Crystal & Symmetry & System & measured & Functional & Volume [Å³/atom] \\
\hline
tetragonal Ta$_2$Bi$_2$SrO$_9$ & - & - & volume 13.85 Å³/atom (diffraction) & DFT-r2SCAN & 13 \\
In & Fm$\bar{3}$m & - & In (I4/mmm): volume 26.02 Å³/atom (diffraction) & LAK & 29 \\
TiO2 & P6222 & - & TiO2 (P42/mnm): volume 10.39 Å³/atom (diffraction) & DFT-PBE & 20 \\
ordered PtGe$_{0.5}$Si$_{0.5}$ & P2$_1$/m & - & - & optB86b-vdW & 16 \\
PdPtSi$_2$ & Pmn2$_1$ & - & - & AM05 & 15 \\
Sr2Cl2BrI & R3m & +1.2% biaxial strain in the (0001) plane & - & PET-MAD-S 1.6+D3(BJ) (machine-learned potential) & 34 \\
ordered Hf$_{0.5}$Zr$_{0.5}$N & Amm2 & - & - & PET-OMat-S (machine-learned potential) & 12 \\
wurtzite ZnS & P6$_3$mc & uniaxially strained by -0.5% along [0001] & unstrained ZnS (P63mc): volume 19.81 Å³/atom (diffraction) & DFT-PBE & 20 \\
Cu3Au-type Ir$_3$Ta & - & - & volume 14.67 Å³/atom (diffraction) & PW91 & 15 \\
Ni$_3$LaB$_4$O$_{12}$ & R32 & - & - & DFT-PBEsol & 10 \\
LaYTa2O8 & P2 & +1% biaxial strain in the (010) plane & - & MACE-MPA-0 (machine-learned potential) & 14 \\
rutile-type SiO$_2$ & - & uniaxially strained by +2.4% along [110] & unstrained SiO2 (P42/mnm): volume 7.75 Å³/atom (diffraction) & MACE-MPA-0 (machine-learned potential) & 8 \\
gamma′-Ni$_3$Ti & - & - & Ni3Ti (P63/mmc): volume 11.67 Å³/atom (diffraction) & DFT-r2SCAN & 11 \\
Ge$_6$SSe$_3$Te$_2$ & C2/m & - & - & DFT-r2SCAN & 23 \\
ordered Si$_{0.5}$Ge$_{0.5}$ & P3m1 & +1.5% isotropic strain within the (11$\bar{2}$0) plane & - & DFT-PBEsol & 22 \\
Ir$_6$NbGe$_6$ & P6/mmm & - & - & DFT-PBEsol & 15 \\
BaSrHf2O6 & Amm2 & - & - & DFT-PBE & 15 \\
NiLiH$_2$ & P4/mmm & at a pressure of 10 GPa & - & DFT-r2SCAN & 6 \\
GaPtMn$_2$ & Pmmm & uniaxially strained by +1% along [010] & - & MACE-MPA-0 (machine-learned potential) & 14 \\
Al$_3$Ga$_2$InN$_6$ & P3m1 & - & - & DFT-PBEsol & 12 \\
Sn2PbSi5 & Cmm2 & +2% biaxial strain in the (001) plane & - & GFN1-xTB (tight binding) & 26 \\
CuAu-ordered GaInP2 & P-4m2 & - & - & revPBE+D3(BJ) & 23 \\
TaGe2 & P6222 & +1.5% biaxial strain in the (0001) plane & unstrained TaGe2 (P6222): volume 15.79 Å³/atom (diffraction) & PW91 & 17 \\
ordered Cd$_{0.75}$Hg$_{0.25}$Te & P$\bar{4}$3m & - & - & Stillinger-Weber (force field) & 34 \\